Computed values

r2SCAN+rVV10 predicts that K₂EuGeSe₅ (space group P2₁/c, no. 14) has an average volume per atom of 28.4 A^3/atom. As measured, it has a volume of 29.22 Å³/atom (167 K, diffraction).

r2SCAN+rVV10 predicts that C₄H₆NiS₆ (space group P2₁/c, no. 14) has an average volume per atom of 14.4 A^3/atom. In experiments on it, the volume is 15.35 Å³/atom (297 K, diffraction).

r2SCAN predicts that Gd₃NSe₃ (space group Pnma, no. 62) has an average volume per atom of 23.9 A^3/atom.

r2SCAN+rVV10 gives C7H7BF3KO (space group Pca21) an average volume per atom of 10.8 A^3/atom.

r2SCAN predicts that Rb₂NaAgF₆ (space group Fm3̄m, no. 225) has an average volume per atom of 16.0 A^3/atom.

r2SCAN gives Zr₅Ge₂Bi₂ (space group Cmce, no. 64) an average volume per atom of 22.1 A^3/atom.

r2SCAN predicts that SrTmIO6 (space group P-31c) has an average volume per atom of 15.1 A^3/atom.

r2SCAN gives Sr₃Au₂Zn₄ (space group C2/m, no. 12) an average volume per atom of 25.0 A^3/atom.

r2SCAN predicts that LaPd9Cu3 (space group C2/m) has an average volume per atom of 15.6 A^3/atom.

r2SCAN+rVV10 predicts that K₃ICl₂ (space group P3̄m1, no. 164) has an average volume per atom of 34.2 A^3/atom.

r2SCAN gives SrRuF₆ (space group C2, no. 5) an average volume per atom of 15.6 A^3/atom.

r2SCAN gives V₂RhPd₆ (space group C2/m, no. 12) an average volume per atom of 14.4 A^3/atom.

r2SCAN predicts that KBaCoH₆ (space group F4̄3m, no. 216) has an average volume per atom of 13.2 A^3/atom.

r2SCAN gives ZrNi₄Pd (space group F4̄3m, no. 216) an average volume per atom of 12.7 A^3/atom.

r2SCAN predicts that LaCoIr2Ga4 (space group R-3m) has an average volume per atom of 17.0 A^3/atom.

r2SCAN predicts that LaMg₇Al₅ (space group Imm2, no. 44) has an average volume per atom of 20.9 A^3/atom.